DFT results

Calculations on 2H-AuAlO2 [P63/mmc] with PBE (remark: without LO-TO splitting) yield a top optical phonon of 749 cm-1.
With PET-OMAD-S (machine-learned potential), we obtain for Ti2CuAl [P4/mmm, no. 123] a volume of 14.7 Å³/atom.
Calculations on brannerite-type ZnV2O6 (under biaxial strain of -0.8% in the (001) plane) with PBEsol yield a volume of 10.9 Å³/atom. In the lab, unstrained ZnV2O6 (C2) shows a volume of 11.07 Å³/atom (diffraction).
With r²SCAN, we obtain for CaLaAuSi3 [Amm2, no. 38] (under biaxial strain of -2.25% in the (001) plane) a volume of 21.3 Å³/atom.
Calculations on ScGaN2 [P3m1, no. 156] with revPBE yield a volume of 13.5 Å³/atom.
With PBEsol, we obtain for AuCu3-type YTl3 a Poisson's ratio (Hill average) of 0.347, a longitudinal speed of sound in a polycrystal of 2.683 km/s, a transverse speed of sound in a polycrystal of 1.298 km/s and an elastic Debye temperature of 147.1 K.
With LDA, we obtain for SnSiPAs [R3m, no. 160] a mean Fermi velocity of 10.71 10⁵ m/s.
With GFN1-xTB (tight binding), we obtain for Bi5SbTe6 [P3m1, no. 156] a shear modulus (Hill average) of 25.31 GPa, a Young's modulus (Hill average) of 68.08 GPa, an elastic constant C11 of 107.1 GPa, an elastic constant C12 of 40.51 GPa, an elastic constant C13 of 68.06 GPa and an elastic constant C33 of 96.01 GPa.